When Mg2ZnHgS4 (P-42m, #111) is calculated with r²SCAN, the calculated direct band gap is 2.139 eV.
Measurements on unstrained CuBiW2O8 (P1) find a smallest direct gap of 1.95 eV (powder, optical absorption). We ran DD-r2SCANH on CuBiW2O8 (P1, #1) (biaxially strained by -1% in the (001) plane) and found that its calculated direct band gap is 2.514 eV.
When LaCoPoO6 (P312, #149) is calculated with rev-vdW-DF2+U, the calculated direct band gap is 1.968 eV.
When Al2CS (P-4m2, #115) (at 4.5 GPa) is calculated with GW (G0W0@r2SCAN), the calculated direct band gap is 2.498 eV.
When Sc2SbAsO6 (R3m, #160) (biaxially strained by -1.6% in the (10-10) plane) is calculated with GLLB-SC, the calculated direct band gap is 6.412 eV.
In the lab, SnS (Pnma) shows a smallest direct gap of 1.3 eV (orthorhombic). We ran LDA (VWN) on herzenbergite (tin monosulfide) and found that its calculated direct band gap is 1.125 eV.
We ran HSE on Mg2Hg2ZnS5 (R3m, #160) (ε_biax = -2.25% in the (11-20) plane, all other strains zero) and found that its calculated direct band gap is 1.554 eV, its E_strain is 10.85 meV atom⁻¹ and its mean in-plane stress σ_∥ (positive = tensile) is -3.435 GPa.
When CsMgSb (P4/nmm) is calculated with rSCAN, the calculated direct band gap is 1.220 eV.
In the lab, unstrained Al2O3 (α, R-3c) shows a band gap of 8.7 eV (single crystal). When Al2O3 (alumina) (R3m, #160) (biaxially strained by +1.2% in the (10-10) plane) is calculated with HSE, the calculated direct band gap is 5.965 eV, the E_strain is 2.953 meV atom⁻¹ and the mean in-plane stress σ_∥ (positive = tensile) is 4.333 GPa.
When GaSe (P63mc) is measured, the band gap is 3.5 eV (film, 1 layer, 77 K, scanning tunnelling spectroscopy). We ran r2SCAN+D3(BJ) on 4H-gallium selenide and found that its calculated direct band gap is 1.476 eV.
When K3Cu3P2 (R-3m, #166) (at 4 GPa) is calculated with DD-PBE0, the calculated direct band gap is 2.009 eV.
When CaZn7O8 (P3m1, #156) is calculated with r2SCANh+SOC, the calculated direct band gap is 2.449 eV.
Measurements on MgZn2O3 (alloy, P63mc) find a band gap of 3.99 eV (film, optical transmission). We ran mBJ on MgZn2O3 (I4/mmm, #139) (at 4.5 GPa) and found that its calculated direct band gap is 5.094 eV.
We ran DFT-LDA on SrLi6F8 (R-3, #148) and found that its calculated direct band gap is 7.274 eV.
When YAlN2 (P3m1, #156) (uniaxial [1-100] strain of -3%) is calculated with GW (G0W0@r2SCAN), the calculated direct band gap is 3.702 eV.
When As4O7 (P-1, #2) is calculated with r2SCAN+rVV10, the calculated direct band gap is 3.005 eV.
When Cd3BiI3 (Pm) is calculated with GGA-PBEsol (remark: doubtful: the gap is so narrow that the bands may be crossed or inverted), the calculated direct band gap is 0.100 eV.
When GaAl4N2P3 (I-4m2) (+1.6% biaxial strain in the (001) plane, other dimensions held) is calculated with HISS+SOC, the calculated direct band gap is 1.080 eV, the E_strain is 7.403 meV atom⁻¹ and the mean in-plane stress σ_∥ (positive = tensile) is 4.609 GPa.
In experiments on SiO2 (P42/mnm), the optical gap is 8.75 eV (single crystal, 290 K, optical absorption threshold). When SiO2 (silica) (C222_1, #20) is calculated with PBEsol0, the calculated direct band gap is 8.230 eV.
When CdIn2SiO6 (R-3, #148) is calculated with B1WC, the calculated direct band gap is 2.754 eV.
When LiCa2PSe (P4/mmm, #123) (ε_biax = -4.5% in the (001) plane, all other strains zero) is calculated with LAK, the calculated direct band gap is 2.024 eV.
When unstrained CuInTe2 (I-42d) is measured, the band gap is 0.98 eV. When CuInTe2 (I-42d) (-2% uniaxial strain along [100]) is calculated with HISS, the calculated direct band gap is 1.424 eV, the E_strain is 1.483 meV atom⁻¹ and the σ (uniaxial, tension positive) is -0.769 GPa.
When Rb2LuAgCl6 (Fm-3m) is calculated with GGA-PBEsol, the calculated direct band gap is 3.898 eV.
When HfZrS4 (C2/m, #12) (uniaxial [010] strain of -4.5%) is calculated with r2SCAN+rVV10, the calculated direct band gap is 0.836 eV.